First-principles data

r2SCAN+rVV10 run on SrCaCdAsP (Cmc21) finished: formation energy = -1.14 eV/atom
DFT-r2SCAN run on La3CoGa3Ge2 (P-62m) finished: formation energy = -0.67 eV/atom
DFT-r2SCAN run on NiPt (Pmmm) finished: formation energy = -0.07 eV/atom; vs expt.: NiPt (P4/mmm): formation enthalpy = -19 kJ/mol (298 K, calorimetry)
DFT-r2SCAN run on KO3PbRb (C2/c) finished: formation energy = -1.37 eV/atom
DFT-r2SCAN run on AlBa4Cu3 (Pmm2) finished: formation energy = -0.02 eV/atom
DFT-r2SCAN run on CuPrSSe2Sr (Cmcm) finished: formation energy = -1.81 eV/atom
DFT-r2SCAN run on O7Pa2Rb2Sr (I4/mmm) finished: formation energy = -3.27 eV/atom
DFT-r2SCAN run on NaCoNp2O8 (Cmmm) finished: formation energy = -2.45 eV/atom
DFT-r2SCAN run on Ag3AuZn (C2/m) finished: formation energy = -0.08 eV/atom
r2SCAN+U run on F6WYb (P-1) finished: formation energy = -3.30 eV/atom
DFT-r2SCAN run on Al3Hf12In (P4/mmm) finished: formation energy = -0.23 eV/atom
r2SCAN+U run on GaMnO5Sr2 (Fmmm) finished: formation energy = -2.63 eV/atom